formula & space group & system & method & remark & result & experimental value \\
\hline
ZrSi3O8 & Cmmm & (010) surface, 9.5 Å film & PBEsol & - & E_surf 1.14 J/m² & - \\
O4TiV & #119 & - & PBE & - & electronic density of states near the Fermi level (within about 0.4 eV) 0.430 states/eV per atom; spin polarization ratio near the Fermi energy 92.15 %; max. atomic spin moment ms 1.076 μB & - \\
InGaAlAs3 & P3m1 & Zn substituting for Al (site 2 of 2), 25% Zn & r2SCAN & doubtful & net spin magnetization integrated over the cell 0.328 μB; max. atomic spin moment ms 0.084 μB & - \\
B2Mn & #191 & Mn_B× center, 24-atom supercell, Mn-rich conditions & PBEsol & - & ΔEf 2.81 eV & - \\
MnNbP2 & #164 & (10-10)-oriented surface, 8.5-Å-thick slab & PET-OMat-S (machine-learned potential) & - & E_surf 1.38 J/m² & - \\
AlMg4Sb & #166 & - & PBEsol & - & unit-cell parameter a 4.688 Å; c lattice constant 23.65 Å & - \\
CdSe2Zn & #26 & - & r2SCAN & - & calculated band gap 1.35 eV & CdSe2Zn (alloy, F-43m): band gap = 2.1 eV (experimental value quoted from Adachi's 2009 compilation) \\
S3Te & #229 & (1 1 1)-oriented surface, 4.8-Å-thick slab & PBE & - & E_surf 0.00 J/m² & - \\